| Crystal | Space group | Case | Theory | Atomic volume [A^3/atom] | expt. |
|---|---|---|---|---|---|
| HgO3V | P-1 | - | r2SCAN+rVV10 | 14.0 | - |
| HfSb2 | Pnnm | - | r²SCAN | 24.3 | volume 24.00 Å³/atom (diffraction) |
| Li2IrGa | F-43m | - | GGA-PBE | 13.4 | Li2IrGa (Fm-3m): volume 13.77 Å³/atom (diffraction) |
| CuS4ScZn2 | R3m | - | r²SCAN | 19.3 | - |
| NNa3O4 | R3c | - | r²SCAN | 11.3 | - |
| AgLiO2 | Cmme | - | r2SCAN+rVV10 | 11.0 | - |
| HgI2 | C2/m | nonmagnetic calculation | rev-vdW-DF2 | 39.7 | HgI2 (P42/nmc): volume 39.46 Å³/atom (diffraction) |
| La3CNF2 | P21/m | - | r²SCAN | 18.4 | - |
| RhSi3Tm | I4mm | - | r²SCAN | 16.5 | - |
| GaLiO2 | I4_1/amd | - | r²SCAN | 8.7 | GaLiO2 (Pna21): volume 10.75 Å³/atom (diffraction) |
| AcPtP | I41md | - | r²SCAN | 22.8 | - |
| Ca3IrPt2Sr3 | P-62m | - | BEEF-vdW | 28.7 | - |
| Ba2P4Ru3Zn | P4/nmm | - | r2SCAN+rVV10 | 19.4 | - |
| GaGeLaNi | Cmcm | - | LDA | 18.4 | - |
| KGeSiH | P3m1 | - | r2SCAN+rVV10 | 20.2 | - |
| AlF6Tl | R-3 | - | r2SCAN+rVV10 | 12.2 | - |
| BaMgPt | P4/nmm | - | r²SCAN | 27.2 | - |
| AuBeIr3Rh5 | P4mm | - | r²SCAN | 13.6 | - |
| As4BrNaO6 | R3m | - | vdW-DF3-opt2 | 17.7 | As4BrNaO6 (Pnma): volume 16.65 Å³/atom (diffraction) |
| CsRbH2 | Fm-3m | - | r2SCAN+rVV10 | 24.6 | - |
| Ni2Sc4SnZn | I4/mcm | - | r²SCAN | 19.6 | - |
| B2CoDyRu2 | Cmmm | - | r²SCAN | 12.4 | - |
| GePbS2 | Pmc2_1 | - | rev-vdW-DF2 | 24.0 | - |
| GeHfPd | Pnma | - | r²SCAN | 16.8 | - |